Crystal & Symmetry & Case & Functional & Result & experiment \\
\hline
SnTe & Pnma, orthorhombic & under biaxial strain of +1.6% in the (100) plane & r2SCAN+rVV10 & volume 33 Å³ per atom & unstrained SnTe (Fm-3m): volume = 31.11 Å³/atom (diffraction) \\
C12H14N4O6Hg & P-1, triclinic & - & DFT-r2SCAN & mean electron effective mass 1.66 electron masses & - \\
Sb3AsS6 & P21/m, monoclinic & - & rev-vdW-DF2 & lattice constant a 11.37 Å; lattice constant b 3.795 Å; lattice constant c 11.73 Å; density 4.298 g/cm³; mean distance to the nearest neighbour 2.512 Å; β of the conventional cell 105.1 ° & - \\
BaSb3 & P21/c, monoclinic & - & PBEsol+D3 & calculated smallest direct gap 0.696 eV & - \\